WC gives indium monochloride (InCl) (Fm-3m) a cell volume per atom of 30.7 A^3/atom. In the lab, InCl (P213) shows a volume of 29.56 Å³/atom (diffraction).
r²SCAN gives dipalladium silicide (Pd2Si) (Fm-3m) a cell volume per atom of 15.3 A^3/atom. Measurements on Pd2Si (P-62m) find a volume of 13.94 Å³/atom (diffraction).
GGA-PBEsol predicts that wurtzite ZnTe (P63mc) has a cell volume per atom of 28.0 A^3/atom. In experiments on ZnTe (P63mc), the volume is 27.59 Å³/atom (diffraction).
r²SCAN predicts that SiGe (P-3m1) (ε_[0001] = +1.2%, uniaxial) has a cell volume per atom of 21.5 A^3/atom.
GGA-PBE predicts that 1T-niobium(IV) telluride (P-3m1) (remark: doubtful: it relaxed to a cell whose proportions differ from the given one's by over 8%) has a cell volume per atom of 28.5 A^3/atom. Experiment gives NbTe2 (C2/m) a volume of 26.20 Å³/atom (diffraction).
GGA-PBEsol predicts that Pb3MgS4 (Pm-3m) has a cell volume per atom of 24.1 A^3/atom.
PET-OMat-S (machine-learned potential) gives AlB2N2P (P3m1) ((0001) plane strained biaxially by -0.75%) a cell volume per atom of 9.5 A^3/atom.
r²SCAN predicts that cubic tripotassium bismuthide (under an applied pressure of 1 GPa) has a cell volume per atom of 37.3 A^3/atom. In experiments on K3Bi (P63/mmc) at ambient pressure, the volume is 45.17 Å³/atom (diffraction).
PET-OMAD-S (machine-learned potential) gives hcp Cd (P63/mmc) a cell volume per atom of 21.0 A^3/atom. In experiments on it, the volume is 21.59 Å³/atom (diffraction).
GGA-PBE gives chalcopyrite zinc tin diarsenide a cell volume per atom of 26.3 A^3/atom. In experiments on it, the volume is 25.04 Å³/atom (diffraction).
PBE+D3(BJ) gives wurtzite zinc monoxide (P63mc) ((0001) plane strained biaxially by +1.2%) a cell volume per atom of 12.1 A^3/atom. Experimentally, unstrained ZnO (P63mc) has a volume of 11.80 Å³/atom (diffraction).
SCAN gives alpha-germanium(II) telluride (R3m) ((0001) plane strained biaxially by -0.8%) a cell volume per atom of 26.2 A^3/atom. When unstrained GeTe (Fm-3m) is measured, the volume is 26.81 Å³/atom (diffraction).
LDA gives ZnAl2Se4 (I-4) a cell volume per atom of 22.7 A^3/atom. As measured, it has a volume of 23.58 Å³/atom (diffraction).
GGA-PBEsol gives Al2PAs (P3m1) ((11-20) plane strained biaxially by +2.4%) a cell volume per atom of 22.4 A^3/atom.
r²SCAN+D4 predicts that CaAl2Si2-type Mg2BaAs2 has a cell volume per atom of 26.7 A^3/atom.
GGA-PBEsol predicts that zinc-blende cadmium(II) sulfide has a cell volume per atom of 24.7 A^3/atom. Experimentally, it has a volume of 24.81 Å³/atom (diffraction).
r²SCAN predicts that beta-MoB (Cmcm) has a cell volume per atom of 10.3 A^3/atom. In experiments on MoB (I41/amd), the volume is 10.23 Å³/atom (diffraction).
MACE-MPA-0 (machine-learned potential) gives B11 AgZr (P4/nmm) (under an applied pressure of 3 GPa) (remark: doubtful: it relaxed to a cell whose proportions differ from the given one's by over 8%) a cell volume per atom of 19.6 A^3/atom. When AgZr (P4/nmm) at ambient pressure is measured, the volume is 19.85 Å³/atom (diffraction).
GGA-PBEsol predicts that osbornite (titanium(III) nitride) has a cell volume per atom of 9.3 A^3/atom. As measured, TiN (Fm-3m) has a volume of 9.49 Å³/atom (diffraction).
PBE+D4 gives 2H-carborundum ((11-20) plane strained biaxially by -1.6%) a cell volume per atom of 10.0 A^3/atom. As measured, unstrained SiC (P63mc) has a volume of 10.34 Å³/atom (diffraction).
LDA gives full-Heusler Ga2IrLi a cell volume per atom of 13.3 A^3/atom. Experimentally, it has a volume of 13.53 Å³/atom (diffraction).
GGA-PBEsol gives zinc-blende cadmium(II) selenide (F-43m) (ε_[001] = -2.4%, uniaxial) a cell volume per atom of 28.1 A^3/atom. As measured, unstrained CdSe (P63mc) has a volume of 28.05 Å³/atom (diffraction).
PET-MAD-S 1.6 (machine-learned potential) predicts that lithium niobite (LiNbO2) ((0001) plane strained biaxially by +1.5%) has a cell volume per atom of 9.8 A^3/atom. In the lab, unstrained LiNbO2 (P63/mmc) shows a volume of 9.66 Å³/atom (diffraction).
optB88-vdW gives InNaS2 (R-3m) a cell volume per atom of 21.6 A^3/atom. In experiments on it, the volume is 20.76 Å³/atom (diffraction).